Crystal  Space group  Case  Method  Remark  Result  experiment
Cu5 Ni3  No. 8  (001) in-plane biaxial strain of +2.25%  EAM (force field)  -  E_strain 6.410 meV atom⁻¹; direction-averaged in-plane stress σ_ip (positive for tension) 3.656 GPa  -
Ca1 Hg1 Mg2 O4  No. 160  -  PBE+D3(BJ)  -  ΔH_f -2.14 eV atom⁻¹  -
ordered ZnS0.5Se0.5  No. 160  at 2 GPa  PBEsol  -  harmonic mean of the directional hole effective masses 0.282 m_e  -
Br1 Hg2 P1  No. 160  (0001) in-plane biaxial strain of +1.5%  PBE+D3(BJ)  -  near-Fermi-level density of states (DOS, window half-width ≈ 0.2 eV) 0.122 states/eV per atom; E_strain 3.601 meV atom⁻¹; direction-averaged in-plane stress σ_ip (positive for tension) 1.266 GPa  -
Ce1 H3 O3  No. 176  -  PBE  -  maximum local spin moment 0.971 Bohr magnetons  -
ordered In0.5Ga0.5S  No. 187  at 2 GPa  HSE06  -  computed E_g^dir 1.993 eV  -
ordered Si1.5Sn0.5C  No. 156  (0001) in-plane biaxial strain of +1.2%  PBE  -  lattice parameter a 3.554 angstrom; unit cell dimension c 8.975 angstrom; volumetric mass density 3.839 g/cm3; mean nearest-neighbour distance 2.005 angstrom; shortest center-to-vertex distance in the Sn coordination polyhedron 2.221 angstrom; largest Sn–ligand distance in the first coordination shell 2.221 angstrom  -
H1 Mo1 Ti1  No. 38  (001) in-plane biaxial strain of -2.4%, no out-of-plane cell relaxation  r2SCAN  -  near-Fermi-level density of states (DOS, window half-width ≈ 0.2 eV) 0.603 states/eV per atom; average electron speed at the Fermi level 4.505 10⁵ m/s  -
Bi1 Cu1 Pd1 Sn1  No. 156  fixed AuCuSnBi cell  WC  -  near-Fermi-level density of states (DOS, window half-width ≈ 0.2 eV) 0.431 states/eV per atom  -
O3 Ti1 V1  No. 161  -  PBE+rVV10L  -  computed electronic band gap 0.28 eV  -
CaSnF6  R-3  -  PBE  -  volumetric mass density 3.059 g/cm3; mean nearest-neighbour distance 2.035 angstrom; lattice parameter a 5.884 angstrom; unit cell dimension c 14.82 angstrom; average Ca-site bond length (6 nearest neighbors) 2.274 angstrom  -
Ga5PAs4  R3m  -  PBE  -  ΔH_f -0.36 eV atom⁻¹  -
Mo  -  at 3 GPa  MS2  -  near-Fermi-level density of states (DOS, window half-width ≈ 0.2 eV) 0.585 states/eV per atom; average electron speed at the Fermi level 8.258 10⁵ m/s  -
As1 Na6 O8 P1  No. 195  at 2.5 GPa  PBE  -  conduction-band effective mass 0.47 m_e  -
As3 O12 Rb1 Sn2  No. 148  fixed RbSn2P3O12 cell  r2SCAN  -  harmonic mean of the directional hole effective masses 2.603 m_e  -
Hg2Cd  I4/mmm  -  PBE+D4  -  volume per atom 23.3 Å³/atom  -
sulvanite Cu3NbS4  P-43m  -  LDA  -  Poisson's ratio ν_H in the Hill approximation 0.252; polycrystalline P-wave velocity 4.541 km/s; aggregate shear-wave velocity V_S 2.617 km/s; θ_D from the mean sound velocity 323.2 K  -
ordered Mg3Sb1.5As0.5  No. 166  -  SevenNet-l3i5 (machine-learned potential)  -  volume per atom 28.5 Å³/atom  -
ordered Cd0.8Hg0.2Se  No. 119  (100) in-plane biaxial strain of +1%  CHGNet 0.3.0 (machine-learned potential)  -  volume per atom 30.2 Å³/atom  -
Mo1 Te4 Ti1  -  two-dimensional structure  PET-OMAD-S (machine-learned potential)  -  ΔH_f -0.37 eV atom⁻¹  -
LiMgAuSn  F-43m  -  PBE  -  volume per atom 18.9 Å³/atom  volume = 16.89 Å³/atom (diffraction)
Nb2 Ru4 Ta1 Ti1  No. 38  at 2 GPa  r2SCAN  -  volume per atom 15.3 Å³/atom  -
ordered Cd0.5Mg0.5F2  No. 65  -  PBEsol  -  volumetric mass density 4.492 g/cm3; mean nearest-neighbour distance 2.035 angstrom; lattice parameter a 6.963 angstrom; b-axis lattice constant 6.969 angstrom; unit cell dimension c 3.241 angstrom; average Mg-site bond length (6 nearest neighbors) 2.020 angstrom  -
C1 Ge1 Sn1 V1  No. 156  -  r2SCAN+rVV10  not the ground state  total magnetic moment per atom 0.44 μ_B/atom  -